Simulation summary

At the r2SCAN level, ordered Hf0.25Zr0.75 (P63/mmc) shows a calculated bandgap energy of 0.0 eV.
According to r2SCAN+rVV10, the strontium zinc silicide Sr2Zn3Si (Fmmm) has a calculated bandgap energy of 0.0 eV.
According to DD-r2SCANH with spin-orbit coupling, Sr4SnN4 (C2/c) has a calculated bandgap energy of 2.4 eV.
At the HSE06 level, the dysprosium gallium oxide Dy3GaO6 (Cmc21) (remark: 4f levels left out) shows a calculated bandgap energy of 5.3 eV.
At the r2SCAN+rVV10 level, Ni3Tl2S2 (R-3m) shows a calculated bandgap energy of 0.0 eV.
According to an optimally tuned hybrid, pyrochlore terbium tin oxide (remark: 4f levels left out) has a calculated bandgap energy of 5.3 eV.
At the DD-RSH-CAM with spin-orbit coupling level, the lanthanum gallium oxide La3GaO6 (Cmc21) shows a calculated bandgap energy of 6.7 eV.
According to HSE06, the thulium rhodium oxide TmRhO3 (Pnma) (remark: 4f levels left out) has a calculated bandgap energy of 2.8 eV.
At the PBEsol level, Li6Au (Cmcm) shows a calculated bandgap energy of 0.0 eV.
According to HSE06, CdInSbTe (R3m) has a calculated bandgap energy of 0.8 eV.
At the HSE06 level, AgCuZnSiTe4 (I-4) shows a calculated bandgap energy of 0.9 eV.
At the r2SCAN level, HfZr3N4 (Pm-3m) shows a calculated bandgap energy of 0.0 eV.
At the TASK level, cubic antiperovskite Mg3SbN shows a calculated bandgap energy of 2.1 eV. Measurements on Mg3SbN (Pm-3m) find a smallest direct gap of 1.3 eV (film, 295 K, optical absorption onset).
According to HSE06, Bi3Se4Br (C2/m) has a calculated bandgap energy of 1.6 eV.
According to r2SCANh, Cs2SbBr5 (I4mm) has a calculated bandgap energy of 3.4 eV.
At the r2SCAN level, the tantalum vanadium carbide TaV2C (P63/mmc) shows a calculated bandgap energy of 0.0 eV.